Calculated properties

crystal	space group	system	observed	functional	remark	result
Rh	P63/mmc	+2% biaxial strain in the (0001) plane	unstrained Rh (phase not stated): band gap 0 eV (a metal, no gap)	PBEsol+DMFT	-	calculated energy band gap 0.0 eV
CsAgHgSe₂	I4̄m2	-	-	PBEsol	without LO-TO splitting	top zone-centre optical mode 154 cm⁻¹
ordered Zn₀.₇₅Hg₀.₂₅Sn₂	Pm3̄m	-	-	HSE06	doubtful	DOS near EF (about ±0.4 eV) 0.271 states/eV per atom
SrLi₂SiTe₄	I4̄2m	+0.8% biaxial strain in the (001) plane	-	HSE06	without LO-TO splitting	top zone-centre optical mode 363 cm⁻¹
MgHgZnTe₃	Cm	-	-	HSE06	-	calculated lowest direct bandgap 1.642 eV
CsK2I3	P-3m1	-	-	PET-MAD-S 1.6+D3(BJ) (machine-learned potential)	without LO-TO splitting	top zone-centre optical mode 128 cm⁻¹
HfRuI₆	P3̄1m	-	-	PET-MAD-S 1.6+D3(BJ) (machine-learned potential)	without LO-TO splitting	top zone-centre optical mode 198 cm⁻¹
La₅Lu₃O₁₂	Pm	-	-	PBEsol	doubtful: the cell and its end members may not have kept one structure	energy relative to the composition-weighted average of La₂O₃ and Lu₂O₃ in their Pnma forms 60.63 meV atom⁻¹
W₃Si₅Ge	C2	-	-	SevenNet-0 (machine-learned potential)	-	enthalpy of formation -0.3 eV/atom
Sr₂BrClI₂	Cm	-	-	DD-RSH-CAM	-	calculated energy band gap 6.5 eV
TaPt₈	I4/mmm	-	-	rev-vdW-DF2	doubtful: it includes the strain energy of another functional's geometry	enthalpy of formation -0.4 eV/atom
AlGeTe	R3̄m	-	-	rev-vdW-DF2	-	enthalpy of formation -0.3 eV/atom
L1₂-ordered Pt₃Ag	-	+1% uniaxial strain along [110]	unstrained Pt3Ag (Pm-3m): volume 14.83 Å³/atom (diffraction)	PBEsol	-	volume 15 Å^3/atom
Ba2MgO3	P-3m1	-	-	PBEsol	-	enthalpy of formation -2.4 eV/atom
Sc₂LiCuO₄	R3̄m	1 + 1 superlattice	-	AM05	doubtful: it includes the strain energy of another functional's geometry	enthalpy of formation -2.6 eV/atom
ordered PbS₀.₆Te₀.₄	I4̄m2	-	-	MVS	-	harmonic mean of the directional hole effective masses 0.326 m_e
Mg₂Zn₂STe₂Se	Pm	-	-	HSE06	-	calculated energy band gap 2.1 eV
Ag₂Cu₃Al₂	C2/m	-	-	HSE06	-	calculated energy band gap 0.0 eV
PdPtBr₆	R3̄	-	-	PET-OMat-S (machine-learned potential)	-	volume 27 Å^3/atom
TlGaSSe	P6₃mc	-	-	rVV10	-	a-axis lattice constant 3.922 Å; lattice parameter c 16.25 Å; density 5.909 g cm⁻³; avg. NN distance rNN 2.579 Å; shortest bond length from Tl to its first coordination sphere 2.685 Å; longest Tl–neighbour distance in the first coordination sphere 2.722 Å
Au₃Pt	I4/mmm	-	-	WC	-	DOS near EF (about ±0.2 eV) 0.337 states/eV per atom; average vF 8.673 10⁵ m/s
Ca4ScGa5O13	I-4	-	-	PBEsol	doubtful: the cells may differ in a second way, such as a distortion that only some of them made, so their differences needn't come from the stated change	average high-frequency dielectric constant 3.238
La₄SeO₃	Pm3̄m	-	-	WC	-	volume 20 Å^3/atom
CaZr2Pd2	I4/mmm	-	-	LDA	-	calculated energy band gap 0.0 eV